PBE gives trigonal PbSbAsO6 (P312) an εs of 19. PBEsol gives tetragonal InBi(100) (P4/nmm) (7.3 Å thick film) a mean distance to the closest neighbouring atom of 3.187 Å, a film thickness t from the outermost nuclear positions of 4.787 Å and a shortest nearest-neighbor distance of 3.127 Å. PBEsol gives a (11-20) film of MgCdS2 (about 8 Å thick ({110} on the underlying cubic axes)) an electron affinity χ of 3.9 eV. LDA gives an Al atom occupying a Si lattice site (AlSi) (site 4 of 4) in orthorhombic ordered Zr0.5Ti0.5Si2 (Amm2) (1 in every 20 substituted) (remark: doubtful: it includes the strain energy of another functional's geometry) a substitution energy of 0.0 eV. PBE gives monoclinic ordered NiGe0.5Si0.5 (P2_1) (remark: doubtful: it includes the strain energy of another functional's geometry) a ΔEf of -0.2 eV per atom. PBE+D3(BJ) gives a sheet of Pt2S2SeTe (P3m1) (2 layers) a cleavage energy of 0.8 J/m². PBE gives the (001) surface plane of cerussite (PbCO3) (Pnma) (8.6 Å thick film) an E_surf of 0.2 J/m². LAK predicts that rhombohedral ordered Ga0.5Al0.5P(11-20) (R3m) (3.9 Å thick film) (remark: doubtful: it includes the strain energy of another functional's geometry) has an E_surf of 0.8 J/m². PBEsol+D3(BJ) gives a neutral O vacancy (site 1 of 3) in Mg2Zn3O5 (Imm2) (30-atom cell, from the pure elements) (remark: doubtful: it includes the strain energy of another functional's geometry) an energy of formation of 5.1 eV. PBE+D3(BJ) predicts that rhombohedral TaS2 (R-3m) has a N(E) within ~0.2 eV of EF of 0.478 states/eV per atom. PBE gives the (100) surface of Nb4CN2 (I4/mmm) (8.9 Å film) a N(E) within ~0.2 eV of EF of 0.515 states/eV per atom. PBEsol predicts that Sr3LaSi8 (C222) has a N(E) within ~0.4 eV of EF of 0.291 states/eV per atom. In experiments on PtAl2 (Fm-3m), the volume is 17.20 Å³/atom (diffraction). PET-OMat-S (machine-learned potential) gives fluorite-type PtAl2 a mean atomic volume of 18 Å3/atom. PBE gives the (11-20) surface of InGaAl2P4 (P3m1) (7.8 Å film) a calculated bandgap of 1.9 eV. PBEsol predicts that orthorhombic ScVSi2(010) (Pmc2_1) (10.1 Å thick film) has a N(E) within ~0.2 eV of EF of 0.817 states/eV per atom. revPBE predicts that a two-dimensional (2D) nanosheet of Sn3S5Se (remark: doubtful) has an electron affinity χ of 5.1 eV. PBE predicts that a neutral Al-on-Ag antisite (AlAg) in tetragonal RuNiAgAl2 (I4mm) (25-atom host supercell) has a mean outward relaxation of the nearest neighbours around the defect of -0.030 Å and a largest atomic shift in the host crystal of 0.123 Å. PBEsol gives orthorhombic InAl2P2As(100) (Imm2) (6.0 Å thick film) a calculated bandgap of 0.4 eV. PBE+D3(BJ) predicts that rhombohedral BiSbSeTe2 (R3m) has a mean atomic volume of 31 Å3/atom. When As (R-3m) is measured, a = 3.76, c = 10.555 Å (powder, 298 K) and the density is 5.778 g/cm³ (α, rhombohedral). r2SCAN+D3(BJ) predicts that gray As (R-3m) has an a-axis lattice constant of 3.759 Å, a unit-cell parameter c of 10.56 Å, a volumetric mass density of 5.778 g/cm^3, a mean distance to the closest neighbouring atom of 2.516 Å and an average distance between As and its 3 nearest neighbours of 2.516 Å. LDA predicts that a two-dimensional (2D) nanosheet of Ge4S4TeSe3 (remark: doubtful) has a vacuum work function of 5.3 eV. LDA gives Pb2Sn2Se3S (I4/mmm) an elastic-constant Debye temperature TD of 237.0 K. PET-MAD-S 1.6+D3(BJ) (machine-learned potential) gives orthorhombic CaMg3F8 (Immm) a mean atomic volume of 12 Å3/atom. PBE predicts that monoclinic SrPbZrTiO6 (Pm) (remark: doubtful) has an a-axis lattice constant of 4.259 Å.